Calculated properties

cubic ZrO2 (Fm-3m) by PBE => volume per atom 11 Å³/atom; vs lab value: volume = 10.99 Å³/atom (diffraction)
Hg7SeSTe5 (Cm), biaxially strained by +1.5% in the (001) plane by Stillinger-Weber (force field) => volume per atom 32 Å³/atom